{"formula": "Ag2AlCu", "sg": "#10", "xc": "r2SCAN", "a [Å]": 4.719, "b [Å]": 2.867, "c-axis length [Å]": 4.763}
{"formula": "Ag2MgSSe3Si", "sg": "#8", "case": "Cl substitutional on Se (Cl_Se) (site 1 of 2), sublattice concentration 1/12", "xc": "HSE06", "a [Å]": 8.186, "b [Å]": 8.040, "c-axis length [Å]": 7.193, "average distance from the dopant atom to the nearest neighboring atom [Å]": 2.322, "ΔV_atom/V_atom [%]": 1.291}
{"formula": "HfTa5C6", "sg": "P-3m1", "case": "Zr substituting for Hf, 1 in 4", "xc": "r2SCAN", "a [Å]": 3.177, "c-axis length [Å]": 15.55, "mean dopant–neighbour distance over the 6 closest atoms [Å]": 2.308, "ΔV_atom/V_atom [%]": 0.183}
{"formula": "ZrCu2In", "sg": "Fm-3m", "xc": "r2SCAN", "a [Å]": 6.387, "ρ_calc [g/cm^3]": 8.494, "mean nearest-neighbor separation [Å]": 2.765, "smallest interatomic separation [Å]": 2.765, "experiment": "a = 6.338 Å"}
{"formula": "Mg2O8Sb2Sr", "sg": "#147", "xc": "HSE06", "a [Å]": 5.683, "c-axis length [Å]": 8.067, "ρ_calc [g/cm^3]": 3.737, "mean nearest-neighbor separation [Å]": 1.923, "avg. distance from Mg to its 4 NNs [Å]": 1.945}
{"formula": "Ag6Al5", "sg": "#8", "xc": "r2SCAN", "a [Å]": 14.77, "b [Å]": 2.916, "c-axis length [Å]": 8.424}
{"formula": "Nb3Mn5Co3Al", "sg": "P3m1", "xc": "r2SCAN", "a [Å]": 4.722, "c-axis length [Å]": 7.716}
{"formula": "CoRhW2", "sg": "#139", "case": "Al substitutional on Co (Al_Co), sublattice concentration 1/8", "xc": "r2SCAN", "a [Å]": 3.792, "c-axis length [Å]": 7.753, "mean dopant–neighbour distance over the 12 closest atoms [Å]": 2.738, "ΔV_atom/V_atom [%]": 1.043}
{"formula": "AgPt9V2", "sg": "#123", "xc": "r2SCAN", "a [Å]": 3.913, "c-axis length [Å]": 11.78}
{"formula": "CdSe", "sg": "Fm-3m", "case": "Li substituting for Cd, 12.5% Li", "xc": "r2SCAN", "a [Å]": 5.660, "mean dopant–neighbour distance over the 6 closest atoms [Å]": 2.824, "ΔV_atom/V_atom [%]": -1.869}
{"formula": "diiron silicide (Fe2Si)", "sg": "#164", "xc": "r2SCAN", "remark": "doubtful", "a [Å]": 3.904, "c-axis length [Å]": 4.822, "experiment": "a = 3.978, c = 5.069 Å (single crystal, single-crystal X-ray diffraction)"}
{"formula": "BaO6PtRu", "sg": "#149", "xc": "r2SCAN", "a [Å]": 5.267, "c-axis length [Å]": 5.651}
{"formula": "CdPb3SeTe3", "sg": "#47", "case": "Zn substitutional on Cd (Zn_Cd), sublattice concentration 1/4", "xc": "r2SCAN", "a [Å]": 4.439, "b [Å]": 6.381, "c-axis length [Å]": 8.928, "mean dopant–neighbour distance over the 6 closest atoms [Å]": 2.963, "ΔV_atom/V_atom [%]": -0.558}
{"formula": "N2Sc3", "sg": "#166", "xc": "r2SCAN", "a [Å]": 3.216, "c-axis length [Å]": 24.02}
{"formula": "ordered Sc0.25Ga0.375Al0.375N", "sg": "#6", "xc": "r2SCAN", "a [Å]": 5.663, "b [Å]": 3.231, "c-axis length [Å]": 10.27}
{"formula": "TaRu5Al4", "sg": "P-1", "xc": "r2SCAN", "a [Å]": 4.277, "b [Å]": 5.237, "c-axis length [Å]": 6.739}